Calculated properties

HSE06+D3 gives AgNCO [P2₁/m] (at p = 4.5 GPa) a theoretical smallest direct gap of 4.647 eV.
PBEsol0 predicts that Ga₃Al₃Sb₂PAs₃ [Cm] (uniaxial [100] strain of -3%) has a theoretical smallest direct gap of 2.338 eV.
B3LYP gives MgCdHg₂Te₄ [Pmm2] a theoretical smallest direct gap of 1.271 eV.
HSE06 gives barium ruthenate (BaRuO₃) [P2₁/m] a theoretical smallest direct gap of 1.454 eV, a modulus of rigidity (Hill average) of 61.69 GPa, a Young's modulus (Voigt–Reuss–Hill average) of 160.0 GPa, a VRH Poisson's ratio of 0.297, a longitudinal sound velocity vl (polycrystalline) of 5.555 km s⁻¹ and a transverse acoustic velocity vT in polycrystalline form of 2.985 km s⁻¹.
rVV10 gives C₂₈H₂₂O₂S₄ [P2₁/c] a theoretical smallest direct gap of 1.227 eV.
B3LYP gives La₄SnPbO₁₀ [P2/m] (uniaxial [010] strain of +3%) a theoretical smallest direct gap of 2.957 eV.
As measured, ZnS (cubic, F-43m) has a band gap of 3.68 eV (298 K). r2SCAN gives zinc(II) sulfide (ZnS) [P4₂/mnm] a theoretical smallest direct gap of 2.887 eV.
MN12-SX gives As₂SSe₂ [C2/m] (at p = 0.5 GPa) a theoretical smallest direct gap of 1.428 eV, a hole conductivity effective mass (directional harmonic mean) of 0.474 m0 and a median optical transition energy of 3.659 eV.
DD-RSH-CAM predicts that Sr₃ZrTi₂O₉ [P3̄m1] has a theoretical smallest direct gap of 5.022 eV.
HSE06 predicts that Ga₃Al₄P₆As [R3m] (+2.4% isotropic strain within the (0001) plane) has a theoretical smallest direct gap of 2.224 eV, a strain energy Es of 11.92 meV per atom and an average in-plane stress (tensile positive) of 4.231 GPa.
HSE06 predicts that Sr2GeO2S2 [C2/m] (on the lattice of Sr2SnO2S2) has a theoretical smallest direct gap of 3.064 eV.
HSE06 predicts that ZnInSbTe [R3m] has a theoretical smallest direct gap of 0.946 eV.
BEEF-vdW gives Ge₆Se₅Te [C2/m] (uniaxial [010] strain of -1%) a theoretical smallest direct gap of 0.271 eV.
TPSS predicts that Ge3C4 [C2/m] has a theoretical smallest direct gap of 0.944 eV.
B1WC predicts that Sr₄SO₃ [P4̄3m] has a theoretical smallest direct gap of 3.680 eV.
HSE06 gives MgCu₂GeSe₄ [I4̄2m] a theoretical smallest direct gap of 1.225 eV.
PBEsol+D3 gives Li₂CdSiTe₄ [I4̄2m] (uniaxial [001] strain of -1.5%) a theoretical smallest direct gap of 1.316 eV.
r2SCAN+D3(BJ) gives C8H8OSe2 [P-1] a theoretical smallest direct gap of 2.051 eV.
r2SCANh gives K3BiAs6Se12 [P-3] a theoretical smallest direct gap of 2.240 eV.
GW (G0W0@r2SCAN) gives zirconium germanate (ZrGeO₄) [P4/nbm] (+1% isotropic strain within the (001) plane) a theoretical smallest direct gap of 5.411 eV.
CAM-B3LYP predicts that Li₂V₂Se₃S [P3m1] (at the lattice parameters of Li₂Nb₂Se₃S) has a theoretical smallest direct gap of 2.625 eV.
LDA predicts that Rb2TaNbO6 [Imm2] has a theoretical smallest direct gap of 2.402 eV.
HSE06 gives Li2Ge2Se3 [C2/m] a theoretical smallest direct gap of 1.517 eV.
HSE06 gives K₂Au₂TiSe₄ [C222] (at the lattice parameters of K₂Ag₂TiSe₄) a theoretical smallest direct gap of 2.233 eV and a median optical transition energy of 5.439 eV.
r2SCAN0 predicts that C₅FeO₅ [C2/c] (at p = 1 GPa) has a theoretical smallest direct gap of 5.805 eV.
r2SCAN predicts that CsAuTe [Cmcm] has a theoretical smallest direct gap of 2.185 eV.
HSE06 gives Ge₄Sb₂S₇ [R3̄m] (under uniaxial strain of -3% in the [11̄00] direction, other dimensions fixed) a theoretical smallest direct gap of 0.430 eV.
r2SCAN predicts that PbGeAs₂ [I4̄2d] (at p = 1 GPa) (remark: doubtful: the gap is so narrow that the bands may be crossed or inverted) has a theoretical smallest direct gap of 0.055 eV.
HSE06+D3 gives C₆H₁₂N₂PdS₄ [P1̄] (-2% isotropic strain within the (100) plane) a theoretical smallest direct gap of 3.533 eV, a strain energy Es of 0.431 meV per atom and an average in-plane stress (tensile positive) of -0.225 GPa.
AM05 predicts that HZO (HfZrO₄) [P4̄m2] (-1.2% isotropic strain within the (001) plane) has a theoretical smallest direct gap of 4.403 eV.
Experiment gives InSe (P63/mmc) at ambient pressure a band gap of 1.27 eV (300 K, optical absorption). GW (G0W0@r2SCAN) gives beta-InSe [P63/mmc] (at 0.5 GPa) a theoretical smallest direct gap of 1.449 eV.
GLLB-SC predicts that Si3As4 [P-43m] has a theoretical smallest direct gap of 1.015 eV.